DFT results

[HSE06@PBE] CdSnO₃ (cadmium metastannate) (C2/m), (001) face, d_slab = 14.1 Å: calculated E_g = 2.27 eV [expt.: bulk CdSnO3 (Pnma): optical gap = 3.0 eV (at an unstated temperature)]
[PBEsol] Pb₇La₃ (Cmmm), (100) face, d_slab = 9.5 Å: average nearest-neighbor distance = 3.266 Å, film thickness (nucleus to nucleus) = 7.760 Å, minimum distance between any two atoms = 3.109 Å
[PBEsol+D3(BJ)] Ge3Si3N8 (P-6), neutral Si-on-Ge antisite, 28-atom cell, from the pure elements (remark: doubtful: it includes the strain energy of another functional's geometry): formation enthalpy = -2.66 eV
[PBEsol] RhGe (Pnma), (001) surface, 6.5 Å film: average nearest-neighbor distance = 2.436 Å, film thickness (nucleus to nucleus) = 5.442 Å, minimum distance between any two atoms = 2.430 Å
[WC] PbAu₂P₂ (Cmcm): DOS near E_F (about ±0.4 eV) = 0.302 states/eV per atom
[PBE] WHfN₂ (P6̄m2), Nb substituting for W (Nb_W), 25% Nb doping: a = 2.962 Å, unit-cell edge length c = 5.883 Å, mean dopant–neighbour distance over the 6 closest atoms = 2.198 Å, relative variation of the volume per atom = 0.596 %
[PBE0@PBE] 3R-indium monoselenide, two-dimensional structure, layer count 1: calculated smallest direct gap = 3.082 eV [expt.: bulk InSe (rhombohedral, R3m): smallest direct gap = 1.35 eV]
[PBEsol] NaNCO (R3m), (112̄0) face, d_slab = 3.5 Å: electron affinity χ = 1.65 eV
[PBE] TiGeSi (C2/c), (001) face, d_slab = 6.5 Å: average nearest-neighbor distance = 2.568 Å, film thickness (nucleus to nucleus) = 4.771 Å, minimum distance between any two atoms = 2.459 Å
[MACE-MPA-0 (machine-learned potential)] Al₂Ga₂PAs₃ (Amm2): volume per atom = 22.8 Å^3/atom
[AM05] Ga₅As₄Sb (R3m), (112̄0) face, d_slab = 4.1 Å (remark: doubtful: it includes the strain energy of another functional's geometry): E_surf = 0.46 J/m^2
[PBEsol] manganese aluminum boride MAB phase (Cmmm), Mo substituting for Mn (Mo_Mn), 25% Mo doping: DOS near E_F (about ±0.4 eV) = 0.586 states/eV per atom, spin polarization around the Fermi energy = 22.76 %, cell spin magnetic moment = 0.971 μ_B, highest spin magnetic moment among all atomic sites = 0.574 μ_B
[PBEsol] WTaO₄ (Cmmm), (010) face, d_slab = 3.6 Å (remark: doubtful: it includes the strain energy of another functional's geometry): E_surf = 1.46 J/m^2
[PBEsol] SnSi₃O₈ (Cmmm), neutral Si vacancy (V_Si) (site 1 of 2), supercell size: 24 atoms (remark: doubtful: the moment doesn't fit the electron count, so bands are partly filled on this k-mesh): cell spin magnetic moment = 3.768 μ_B, highest spin magnetic moment among all atomic sites = 0.468 μ_B
[PET-OMat-S (machine-learned potential)] ThBi2 (P4/nmm): enthalpy of formation = -0.50 eV per atom
[PBE] AlGa₃As₂P₂ (Cm) (remark: doubtful: it includes the strain energy of another functional's geometry): enthalpy of formation = -0.42 eV per atom
[PBE+D3(BJ)] ReW₂S₆ (Cm) (remark: doubtful): DOS near E_F (about ±0.4 eV) = 0.391 states/eV per atom
[PBEsol] TiTaAl6 (C2/m), (010) surface, 3.8 Å film: DOS near E_F (about ±0.2 eV) = 0.951 states/eV per atom
[MACE-MPA-0 (machine-learned potential)] Li₂Ca (I4/mmm), (100) face, d_slab = 5.7 Å: E_surf = 0.44 J/m^2
[HSE06] HfS2, sheet: electron affinity χ = 4.88 eV
[SevenNet-l3i5 (machine-learned potential)] TiSnSrBaO₆ (Pmm2) (remark: doubtful: the cell and its end members may not have kept one structure): ΔH_mix relative to Ba₂SnTiO₆ (P4mm) and Sr₂SnTiO₆ (P4mm) = 2.532 meV atom⁻¹
[PBE] NiCoGeSi (P2₁), (100) face, d_slab = 4.6 Å: DOS near E_F (about ±0.2 eV) = 0.637 states/eV per atom
[PBE] WTaGe₂Si₂ (Amm2), (010) face, d_slab = 4.6 Å (remark: doubtful: it includes the strain energy of another functional's geometry): E_surf = 1.74 J/m^2
[PBEsol] NiTiGe₂ (Pmn2₁), (010) face, d_slab = 11.5 Å: E_surf = 1.31 J/m^2
[PBE+D3(BJ)-ATM] AlGaP₂ (P4̄m2), Ge substituting for Ga (Ge_Ga), 1 of 8 replaced (remark: doubtful): substitutional energy = 1.61 eV
[PBE+D3(BJ)] Ge₂P₂Te (P3̄m1), two-dimensional structure, layer count 1: energy of cleavage = 0.66 J/m^2
[r2SCAN] MoW₂TaN₄ (P3m1), (112̄0) face, d_slab = 7.2 Å: calculated E_g = 0.00 eV
[HSE06+D3(BJ)] In3GaS4 (P3m1): calculated max. energy gap near E_F = 1.700 eV, calculated highest occupied to lowest unoccupied eigenvalue gap = 1.700 eV
[LDA] Ti₂N₂O (Cc), (010) face, d_slab = 7.7 Å: electron affinity χ = 5.01 eV
[PBEsol] Hf3Zr2N5 (Immm), neutral N vacancy (site 2 of 3), 30-atom cell, from the pure elements: formation enthalpy = 3.54 eV
[PBE] ZnHgSe₂ (P3m1), (112̄0) face, d_slab = 4.1 Å: ionisation energy = 5.85 eV
[AM05] Ca (calcium), (110)-oriented slab, about 14 Å thick, with strontium in place of the outermost calcium: electron work function = 2.52 eV